Computed values

When WMoAl₁₀ (P312) is calculated with PET-OMat-S (machine-learned potential) (remark: without LO-TO splitting), the highest-frequency Γ mode without LO–TO splitting is 392 1/cm. When SnSiO4 (P2) is calculated with rigid-ion Morse (force field) (remark: without LO-TO splitting), the highest-frequency Γ mode without LO–TO splitting is 994 1/cm. We ran PET-MAD-S 1.6+D3(BJ) (machine-learned potential) on CdZnTe₂ (P4̄m2) (remark: without LO-TO splitting) and found that its highest-frequency Γ mode without LO–TO splitting is 176 1/cm. When Ga₃Al₃As₅Sb (P3m1) is calculated with PET-OMat-S (machine-learned potential) (remark: without LO-TO splitting), the highest-frequency Γ mode without LO–TO splitting is 363 1/cm. We ran r²SCAN on a sheet of arsenic(III) selenide (As₂Se₃) (ε_biax = +1.6% in plane) (remark: doubtful: it relaxed to a cell whose proportions differ from the given one's by over 8%; without LO-TO splitting) and found that its highest-frequency Γ mode without LO–TO splitting is 291 1/cm. When Ru4IrNi3 (Fmm2) is calculated with PET-OMat-S (machine-learned potential) (remark: without LO-TO splitting), the highest-frequency Γ mode without LO–TO splitting is 257 1/cm. We ran SevenNet-l3i5+D3(BJ) (machine-learned potential) on cubic perovskite KMgF3 (Pm-3m) (-1% biaxial strain in the (110) plane) (remark: without LO-TO splitting) and found that its highest-frequency Γ mode without LO–TO splitting is 490 1/cm. When KMgF3 (Pm-3m) is measured, the highest zone-centre phonon is 457 cm⁻¹ (at room temperature, by far-infrared reflectivity, on a single crystal). We ran PET-OMat-S (machine-learned potential) on TiNbVSi₆ (P2) (remark: without LO-TO splitting) and found that its highest-frequency Γ mode without LO–TO splitting is 408 1/cm. We ran rVV10 on GeSc₃SbSe₇ (P3m1) (remark: without LO-TO splitting) and found that its highest-frequency Γ mode without LO–TO splitting is 267 1/cm. When CsAgF₂ (R3̄m) is calculated with PET-MAD-S 1.6 (machine-learned potential) (remark: without LO-TO splitting), the highest-frequency Γ mode without LO–TO splitting is 250 1/cm. When WSiC2 (R3m) is calculated with MACE-MPA-0 (machine-learned potential) (remark: without LO-TO splitting), the highest-frequency Γ mode without LO–TO splitting is 699 1/cm. When CuBr (Pa-3) (at 6 GPa) is calculated with GGA-PBE (remark: without LO-TO splitting), the highest-frequency Γ mode without LO–TO splitting is 224 1/cm. Experiment gives CuBr (F-43m) at ambient pressure a highest zone-centre phonon of 135 cm⁻¹ (77 K, inelastic neutron scattering). We ran GGA-PBEsol on LaYO3 (P3m1) (-1% biaxial strain in the (10-10) plane) (remark: without LO-TO splitting) and found that its highest-frequency Γ mode without LO–TO splitting is 497 1/cm. When CuPt-ordered InGaAs2 (R3m) (+1% biaxial strain in the (0001) plane) is calculated with PET-OMAD-S (machine-learned potential) (remark: without LO-TO splitting), the highest-frequency Γ mode without LO–TO splitting is 238 1/cm. When Sn5SSeTe3 (I4mm) is calculated with PET-OMAD-S (machine-learned potential) (remark: without LO-TO splitting), the highest-frequency Γ mode without LO–TO splitting is 173 1/cm. When Cd₂SeTe (P4̄m2) (biaxially strained by +3% in the (001) plane, cell otherwise fixed) is calculated with PET-MAD-S 1.6 (machine-learned potential) (remark: without LO-TO splitting), the highest-frequency Γ mode without LO–TO splitting is 141 1/cm.